DFT results

tetragonal CoAuNi in I4mm, No. 107 was studied in BLYP, where its density of states within about 0.2 eV of the Fermi level equals 1.168 states/eV per atom, its mean Fermi velocity equals 2.405 10⁵ m/s, its spin polarisation near the Fermi level equals -72.84 % and its largest spin moment on one atom equals 1.814 μB.
monoclinic CaS<sub>2</sub> in C2/c, No. 15 was studied in PBEsol, where its calculated band gap equals 1.04 eV.
orthorhombic La<sub>2</sub>P in Pnnm, No. 58 was studied in PBEsol, where its density equals 5.436 g/cm³, its mean distance to the nearest neighbour equals 2.883 Å, its lattice constant a equals 6.666 Å, its lattice constant b equals 6.948 Å, its lattice constant c equals 4.073 Å and its mean distance from the La site to its 3 nearest neighbours equals 2.892 Å.
Within rVV10, Al2Se2S in Cm is found to have a formation energy of -0.94 eV per atom.
Mg2PbSe4 in I-42m was studied in LDA (remark: doubtful: the gap is so narrow that the bands may be inverted), where its electron effective mass equals 0.06 electron masses.
Within r2SCAN, monoclinic Cu<sub>4</sub>Zr<sub>2</sub>Se<sub>3</sub>S<sub>3</sub> in Cm, No. 8 (under biaxial strain of -3% in the (001) plane) (remark: without LO-TO splitting) is found to have a highest zone-center phonon of 361 cm⁻¹.
tetragonal FeMn<sub>4</sub> in I4/m, No. 87 (pressure: 8 GPa) was studied in HSE06, where its volume equals 14.6 Å³ per atom.
Within MACE-MPA-0+D3(BJ) (machine-learned potential), tetragonal K<sub>5</sub>AuO<sub>2</sub>Se in P4/mmm, No. 123 is found to have a shear modulus (Hill average) of 12.08 GPa, a Young's modulus (Hill average) of 31.49 GPa, an elastic constant C11 of 46.71 GPa, an elastic constant C12 of 7.58 GPa, an elastic constant C13 of 16.15 GPa and an elastic constant C33 of 77.70 GPa.
CaAu4Ag2 in I4/mmm was studied in r2SCAN, where its volume equals 19.6 Å³ per atom.
Within PBEsol, rhombohedral Au<sub>3</sub>Al in R-3m, No. 166 (remark: doubtful) is found to have a mean Fermi velocity of 7.026 10⁵ m/s.
tetragonal BeHg<sub>3</sub>S<sub>4</sub> in I-42m, No. 121 (under biaxial strain of -0.5% in the (001) plane) was studied in HISS, where its calculated smallest direct gap equals 1.863 eV, its energy relative to the unstrained cell equals 0.272 meV/atom and its mean in-plane stress, positive in tension equals -0.397 GPa.
Within HSE06, beta-Nb<sub>2</sub>N is found to have a formation energy of -1.06 eV per atom. Experiment gives it a formation enthalpy of -255.6 kJ/mol (298.15 K, combustion bomb calorimetry).